DFT results

[r²SCAN] K2In2S3Te in #5: theoretical band gap = 2.28 eV
[WC] Mg3BN3 in P4/mmm, +1.5% biaxial strain in the (100) plane (remark: doubtful: the gap is so narrow that the bands may be crossed or inverted): theoretical band gap = 0.03 eV
[M06-SX] calcium lead tin oxide (Ca3PbSn2O9) in #164: theoretical band gap = 2.91 eV
[HSE] SiO2 in #230, +1.5% biaxial strain parallel to (111), zero out-of-plane strain: theoretical band gap = 7.31 eV; vs experimental value: unstrained SiO2 (phase not stated): band gap = 9.0 eV (indirect)
[GGA-PBEsol] indium bismuth selenide (InBiSe2) in #12: theoretical band gap = 0.00 eV
[HSE] tetragonal SrSnO3 in #140, biaxial ε_∥ = +3%, (001) plane: theoretical band gap = 2.95 eV; vs experimental value: unstrained SrSnO3 (orthorhombic perovskite, Pnma): band gap = 4.27 eV (indirect)
[DD-r2SCANH] PbTeO3 in #14: theoretical band gap = 4.57 eV
[r²SCAN] rubidium uranium bromide (Rb2UBr6) in #225, biaxial ε_∥ = +1.5%, (001) plane (remark: doubtful): theoretical band gap = 0.00 eV
[HSE] CrSCl in #59, biaxial ε_∥ = +1%, (001) plane (remark: doubtful): theoretical band gap = 1.70 eV
[r2SCAN50] barium nickel oxide (BaNiO2) in #63, biaxial ε_∥ = +2.4%, (100) plane: theoretical band gap = 6.68 eV
[GW (G0W0 from HSE06)] Cs2SnCl3Br in #107: theoretical band gap = 3.13 eV
[r²SCAN] W5Ta intermetallic in #123: theoretical band gap = 0.00 eV
[HSE] Sn3VSe3Te5 in #156: theoretical band gap = 0.00 eV
[HSE] B-Nb2O5: theoretical band gap = 4.06 eV; vs experimental value: Nb2O5 (amorphous): band gap = 3.4 eV
[GGA-PBEsol] calcium iron carbide (CaFe2C2) in #139, at 2 GPa: theoretical band gap = 0.00 eV
[GW (G0W0 from r2SCAN)] Ge4SeTe3 in #26: theoretical band gap = 0.49 eV
[LAK] MgGa intermetallic in #12, under uniaxial strain of +0.8% in the [001] direction: theoretical band gap = 0.00 eV
[GGA-PBEsol] Mn2Cu3 intermetallic in #139, in the unit cell of Mn2Au3: theoretical band gap = 0.00 eV
[rev-vdW-DF2] Sn2STe in #38: theoretical band gap = 0.00 eV
[DFT-LDA] γ-MoC in #187, +3.6% [0001]/[11-20] shear strain: theoretical band gap = 0.00 eV; vs experimental value: unstrained MoC (phase not stated): band gap = 0 eV (a metal, no gap)
[HSE] platinum cobalt silicide (Pt2Co3Si4) in #156: theoretical band gap = 0.00 eV
[LDA (VWN)] potassium magnesium cobalt hydride (K2MgCoH6) in #164, at 10 GPa: theoretical band gap = 0.00 eV
[SCAN] zinc cadmium tin oxide (ZnCd2Sn3O6) in #99 (remark: doubtful: the gap is so narrow that the bands may be crossed or inverted): theoretical band gap = 0.13 eV
[vdW-DF-C09] Au2InBi intermetallic in #123, under uniaxial strain of -2.25% in the [100] direction: theoretical band gap = 0.00 eV
[EV93] YTi2Co3 in P4/mmm, on the lattice of YHf2Co3: theoretical band gap = 0.00 eV
[M06-SX] rubidium cesium niobium oxide (Rb2CsNbO4) in #121, +1.5% [001]/[100] shear strain: theoretical band gap = 5.03 eV
[AM05] lanthanum iridium silicide (LaIrSi) in #198, at 0.5 GPa: theoretical band gap = 0.00 eV; vs experimental value: LaIrSi (P213) at ambient pressure: band gap = 0 eV (a metal, no gap)
[HSE] CdMgSeTe in #31: theoretical band gap = 1.90 eV
[r²SCAN] Sc2CrMnCSi2 in #8, Cm-type order, 100% pairs of dissimilar atoms (remark: doubtful): theoretical band gap = 0.00 eV
[B1WC] Cl in Pbca: theoretical band gap = 3.09 eV
[MS0] BaRhAsO6 in #163: theoretical band gap = 0.53 eV
[HSE06+D3(BJ)] C3H6O in #14: theoretical band gap = 5.33 eV